{"formula": "RbZn2BO3Cl2", "sg": "R32", "case": "at 1.5 GPa", "xc": "r2SCAN", "remark": "without LO-TO splitting", "ω_max(Γ) [1/cm]": 1276}
{"formula": "TlMgInI2Br4", "sg": "C2", "xc": "PET-OMAD-S+D3(BJ) (machine-learned potential)", "remark": "without LO-TO splitting", "ω_max(Γ) [1/cm]": 255}
{"formula": "L12 VPd3", "case": "under biaxial strain of +2.4% in the (111) plane", "xc": "PBEsol", "remark": "not the ground state; without LO-TO splitting", "ω_max(Γ) [1/cm]": 218}
{"formula": "PbRu2O6", "sg": "P-31m", "xc": "HSE06", "remark": "without LO-TO splitting", "ω_max(Γ) [1/cm]": 638}
{"formula": "AuInSe2", "sg": "R-3m", "xc": "PET-OMAD-S (machine-learned potential)", "remark": "without LO-TO splitting", "ω_max(Γ) [1/cm]": 256}
{"formula": "delafossite CuAlO2", "sg": "R-3m", "case": "+1.6% uniaxial strain along [11-20], other dimensions held", "xc": "r2SCAN+D4", "remark": "without LO-TO splitting", "ω_max(Γ) [1/cm]": 771, "experiment": "unstrained CuAlO2 (delafossite 3R, R-3m): highest zone-centre phonon = 773 cm⁻¹ (powder, 300 K, Raman spectroscopy)"}
{"formula": "HfZrMoCu", "sg": "F-43m", "case": "same cell size and shape as HfZrMoIr", "xc": "r2SCAN", "remark": "without LO-TO splitting", "ω_max(Γ) [1/cm]": 195}
{"formula": "InAl6Sb3As4", "sg": "C2/m", "case": "at a pressure of 4 GPa", "xc": "MACE-MPA-0 (machine-learned potential)", "remark": "without LO-TO splitting", "ω_max(Γ) [1/cm]": 262}
{"formula": "V3C", "sg": "Cmcm", "xc": "PET-OMat-S (machine-learned potential)", "remark": "without LO-TO splitting", "ω_max(Γ) [1/cm]": 574}
{"formula": "NaAu2AlF6", "sg": "R-3", "case": "same cell size and shape as NaAg2AlF6", "xc": "PBEsol", "remark": "without LO-TO splitting", "ω_max(Γ) [1/cm]": 549}
{"formula": "CsCdBi", "sg": "P4/nmm", "xc": "SevenNet-0 (machine-learned potential)", "remark": "doubtful: it relaxed to a cell whose proportions differ from the given one's by over 8%; without LO-TO splitting", "ω_max(Γ) [1/cm]": 101}
{"formula": "La2NiZn", "sg": "Amm2", "case": "under biaxial strain of -1.5% in the (001) plane", "xc": "PBEsol", "remark": "without LO-TO splitting", "ω_max(Γ) [1/cm]": 188}
{"formula": "ZnAg3", "sg": "Pm-3m", "xc": "r2SCAN", "remark": "without LO-TO splitting", "ω_max(Γ) [1/cm]": 169}
{"formula": "CsKNaSb", "sg": "P-3m1", "xc": "vdW-DF3-opt2", "remark": "without LO-TO splitting", "ω_max(Γ) [1/cm]": 146}
{"formula": "SrPbZnO2ICl", "sg": "Cm", "xc": "HSE06", "remark": "without LO-TO splitting", "ω_max(Γ) [1/cm]": 631}
{"formula": "MgHg4S4Se", "sg": "R3m", "case": "under biaxial strain of +0.8% in the (0001) plane", "xc": "PBEsol", "remark": "without LO-TO splitting", "ω_max(Γ) [1/cm]": 345}
{"formula": "Na2PbI4", "sg": "Cmmm", "case": "under biaxial strain of +1.2% in the (001) plane", "xc": "r2SCAN", "remark": "without LO-TO splitting", "ω_max(Γ) [1/cm]": 152}
{"formula": "SiSSe", "sg": "C2/m", "case": "at a pressure of 2 GPa", "xc": "LDA", "remark": "doubtful: it relaxed to a cell whose proportions differ from the given one's by over 8%; without LO-TO splitting", "ω_max(Γ) [1/cm]": 577}
{"formula": "CoNi2Ga", "sg": "P4/mmm", "xc": "r2SCAN", "remark": "without LO-TO splitting", "ω_max(Γ) [1/cm]": 281}
{"formula": "BeMg3TeS3", "sg": "R3m", "xc": "PET-MAD-S 1.6 (machine-learned potential)", "remark": "without LO-TO splitting", "ω_max(Γ) [1/cm]": 465}
{"formula": "HfTiMo2", "sg": "P4/mmm", "xc": "PBEsol", "remark": "without LO-TO splitting", "ω_max(Γ) [1/cm]": 256}
{"formula": "HgBe3S2Se2", "sg": "Pmm2", "case": "+1.6% (001) biaxial strain, out-of-plane dimension fixed", "xc": "PBEsol", "remark": "without LO-TO splitting", "ω_max(Γ) [1/cm]": 573}
{"formula": "NaF", "sg": "P63/mmc", "xc": "PBEsol", "remark": "without LO-TO splitting", "ω_max(Γ) [1/cm]": 296, "experiment": "NaF (Fm-3m): highest zone-centre phonon = 250.5 cm⁻¹"}
{"formula": "NbIrCo2", "sg": "P4/mmm", "case": "under biaxial strain of -0.8% in the (110) plane", "xc": "PET-OMat-S (machine-learned potential)", "remark": "without LO-TO splitting", "ω_max(Γ) [1/cm]": 235}
{"formula": "MgAl2B6", "sg": "P6/mmm", "xc": "PET-OMat-S (machine-learned potential)", "remark": "without LO-TO splitting", "ω_max(Γ) [1/cm]": 917}
{"formula": "SbTe5", "sg": "P2/m", "case": "under biaxial strain of +1% in the (001) plane", "xc": "r2SCAN", "remark": "without LO-TO splitting", "ω_max(Γ) [1/cm]": 144}
{"formula": "Be3CdTe4", "sg": "P-43m", "xc": "WC", "remark": "without LO-TO splitting", "ω_max(Γ) [1/cm]": 478}
{"formula": "antiperovskite Na3TeH", "xc": "r2SCAN", "remark": "without LO-TO splitting", "ω_max(Γ) [1/cm]": 742}
{"formula": "Z-phase TaCrN", "sg": "P4/nmm", "xc": "r2SCAN", "remark": "without LO-TO splitting", "ω_max(Γ) [1/cm]": 588}
{"formula": "Sc2AlF9", "sg": "P-3m1", "case": "-2.4% (0001) biaxial strain, out-of-plane dimension fixed", "xc": "r2SCAN+D3(BJ)-ATM", "remark": "without LO-TO splitting", "ω_max(Γ) [1/cm]": 763}
{"formula": "Ca2GeO4", "sg": "Pbam", "xc": "rigid-ion Morse (force field)", "remark": "without LO-TO splitting", "ω_max(Γ) [1/cm]": 789}
{"formula": "Sr2IrCd", "sg": "Cm", "case": "under biaxial strain of +2.25% in the (001) plane", "xc": "PBEsol", "remark": "without LO-TO splitting", "ω_max(Γ) [1/cm]": 162}